compound; symmetry; functional; theoretical bandgap energy [eV]; experiment
BaSn(BO₃)₂; R3̄; DD-r2SCANH with spin-orbit coupling; 7.65; -
RbLi4Pb2Cl13; P1; HSE06; 2.64; -
TlAs₂O₆; P3̄1m; HSE06; 2.17; -
Pb₇PtI₁₆; P1̄; rev-vdW-DF2; 1.15; -
KBaScGe₂O₇; Cc; an optimally tuned hybrid with spin-orbit coupling; 6.82; -
NaYO₂; R3̄m; DD-r2SCANH with spin-orbit coupling; 7.60; -
CdI2-type GeI₂; -; r2SCAN+D4; 2.23; band gap = 2.59 eV (optical measurement)
Pt₂Tl₂Ga; P3̄m1; r2SCAN; 0.00; -
K₄Li₂BiSb; Pmma; HSE06+D3; 1.04; -
CuCr₂O₇; C2/c; r2SCAN+U; 1.12; -
Rb₂Li₂SiO₄; P1̄; r2SCAN; 3.40; -
CsC₆; P6₃/mmc; r2SCAN+rVV10; 0.00; -